Calculated properties

Formula & Space group & System & Functional & Remark & Result & experiment \\
\hline
ZrFe2Ge & Fm-3m & - & mBJ & - & computed direct gap E$_g$,dir 0.870 eV & - \\
CoPd$_4$In & Cmmm & - & GGA-PBEsol & - & formation energy per atom -0.17 eV per atom & - \\
Mg$_2$Hf$_4$CN & P$\bar{3}$m1 & - & PET-OMAD-S (machine-learned potential) & - & Hill-averaged shear modulus G$_H$ 58.21 GPa; Young's modulus (Voigt–Reuss–Hill average) 145.4 GPa; single-crystal elastic constant C11 206.1 GPa; single-crystal elastic constant C12 65.72 GPa; single-crystal elastic constant C13 45.42 GPa; single-crystal elastic constant C33 155.8 GPa & - \\
HfGe$_2$ (hafnium digermanide) & Cmcm & uniaxial [001] strain of -1% & GGA-PBEsol & - & cell volume per atom 17.3 Å³/atom & unstrained HfGe2 (Cmcm): volume 18.03 Å³/atom (diffraction) \\
CH$_3$F & P2$_1$/c & - & rMS-RPBEl & doubtful: it includes the strain energy of another functional's geometry & formation energy per atom -0.53 eV per atom & - \\
VW$_3$Se$_7$Te & P3m1 & - & HSE06+D3(BJ) & - & magnetization M 0.08 μ_B/atom & - \\
CrOF2 & P4/mmm & - & MACE-MPA-0 (machine-learned potential) & not the ground state & single-crystal elastic constant C44 49.68 GPa; Poisson's ratio (Voigt–Reuss–Hill average) 0.164; v$_L$ (polycrystal) 7.384 km s⁻¹; transverse acoustic velocity v$_T$ in polycrystalline form 4.682 km s⁻¹; Debye temperature from elastic wave velocities 638.7 K & - \\
3R-molybdenum diselenide & R3m & uniaxial [0001] strain of -2% & vdW-DF-cx & - & electron effective mass 0.60 m₀ & MoSe2 (P63/mmc): electron mass 0.8 m_e (monolayer) \\
Hg$_2$ZnSb$_2$ & P3m1 & - & PET-MAD-S 1.6 (machine-learned potential) & without LO-TO splitting & highest-frequency Γ mode without LO–TO splitting 136 cm^-1 & - \\
TaNb2S3Se3 & P3m1 & - & vdW-DF3-opt1 & - & density of electronic states g(E) within roughly 0.2 eV on either side of the Fermi level 0.624 states/eV per atom & - \\
zinc-blende magnesium selenide & F$\bar{4}$3m & biaxial ε$_∥$ = -1.5%, (001) plane & r²SCAN & - & 50th-percentile optical transition energy 6.893 eV; strain energy per atom 1.921 meV atom⁻¹; mean biaxial stress (tension positive) -0.767 GPa & - \\
Ba$_2$SrO$_3$ & C2/m & C2-ordered & GGA-PBEsol & doubtful & reciprocal of the direction-averaged inverse hole effective mass 1.021 m₀ & - \\
Mn2Co4AlSi & R-3m & - & GGA-PBEsol & - & density of electronic states g(E) within roughly 0.2 eV on either side of the Fermi level 0.363 states/eV per atom; spin polarisation near the Fermi level 98.65 %; Hill-averaged shear modulus G$_H$ 118.2 GPa; Young's modulus (Voigt–Reuss–Hill average) 302.8 GPa; single-crystal elastic constant C11 420.7 GPa; single-crystal elastic constant C12 151.7 GPa & - \\
fluorite-type platinum dialuminide & Fm$\bar{3}$m & uniaxial [111] strain of -1% & HSE06 & - & cell volume per atom 17.1 Å³/atom & unstrained PtAl2 (Fm-3m): volume 17.20 Å³/atom (diffraction) \\
Cs2ReF6 & P-3m1 & - & HSE06 & - & maximum local spin moment 1.529 Bohr magnetons & - \\
Pb$_4$SnSe$_2$Te$_3$ & R$\bar{3}$m & biaxial ε$_∥$ = +0.75%, (0001) plane & r²SCAN & - & strain energy per atom 0.736 meV atom⁻¹; mean biaxial stress (tension positive) 0.497 GPa & - \\
LiY$_2$RuO$_6$ & C2/m & at 20 GPa & HLE17 & - & maximum local spin moment 2.055 Bohr magnetons & - \\
AgPd2Zn & P4/mmm & started as Cmmm & rMS-RPBEl & - & cell volume per atom 15.0 Å³/atom & - \\
Ag$_3$NbS$_3$Se & R3m & - & GGA-PBEsol & - & Debye temperature from elastic wave velocities 195.3 K & - \\
Ta$_3$TiO$_8$ & I$\bar{4}$2m & - & HISS & - & magnetization M 0.25 μ_B/atom & - \\
In$_2$CS & P$\bar{4}$m2 & - & AM05 & doubtful & electron effective mass 0.06 m₀ & - \\
Pd$_4$LiAg$_2$ & Immm & - & HSE06 & - & cell volume per atom 15.5 Å³/atom & - \\
FeCo$_2$Pt$_5$ & Imma & - & PET-OMat-S (machine-learned potential) & - & B$_0$ 142 GPa & - \\
Cs$_3$NaNb$_4$O$_{12}$ & Im$\bar{3}$m & - & AK13 & doubtful & electron effective mass 0.48 m₀ & - \\
CoCuAl & Imma & - & MACE-MPA-0 (machine-learned potential) & - & cell volume per atom 12.6 Å³/atom & - \\
La$_4$Zn$_2$Al & R$\bar{3}$m & - & HSE06 & - & computed band gap 0.00 eV & - \\
demicheleite-(Cl) (bismuth sulfochloride) & Pnma & - & LDA & - & reciprocal of the direction-averaged inverse hole effective mass 0.621 m₀ & - \\
YTe (yttrium monotelluride) & P6$_3$/mmc & lattice parameters set to ScTe values & GGA-PBEsol & doubtful & density of electronic states g(E) within roughly 0.2 eV on either side of the Fermi level 0.357 states/eV per atom & - \\
Ge$_4$SSe$_3$ & Pm & uniaxial [010] strain of -1% & rev-vdW-DF2 & - & cell volume per atom 22.9 Å³/atom & - \\
Mn$_5$V$_3$ & Cmmm & lattice parameters set to Mo$_5$V$_3$ values & GGA-PBEsol & doubtful & density of electronic states g(E) within roughly 0.2 eV on either side of the Fermi level 0.979 states/eV per atom; spin polarisation near the Fermi level -32.34 %; maximum local spin moment 3.013 Bohr magnetons & - \\
AuZn$_2$Ge & P4/mmm & - & PET-OMAD-S (machine-learned potential) & without LO-TO splitting & highest-frequency Γ mode without LO–TO splitting 190 cm^-1 & - \\
HfSnS$_2$Se$_2$ & Cm & - & r2SCAN+rVV10 & - & computed band gap 0.00 eV & - \\